Computed values

rhombohedral lead hafnium oxide (PbHfO<sub>3</sub>) [#160]; HSE; theoretical band gap 4.1 eV; vs experiment: PbHfO3 (perovskite, Pbam): band gap = 3.4 eV (optical measurement)
orthorhombic intermetallic NbWPd<sub>2</sub> [#47]; SevenNet-0 (machine-learned potential); formation energy from the elements -0.2 eV/atom
trigonal aluminum indium arsenide (Al<sub>5</sub>InAs<sub>6</sub>) [#162], ε_[1-100] = -2%, uniaxial; r²SCAN (remark: without LO-TO splitting); highest phonon wavenumber at q = 0 (without LO–TO splitting) 351 cm-1
L12 CrNi<sub>3</sub> [#221], ε_[001] = +2%, uniaxial; SevenNet-l3i5 (machine-learned potential); energy relative to the unstrained structure 2.120 meV/atom; tension-positive uniaxial stress 3.106 GPa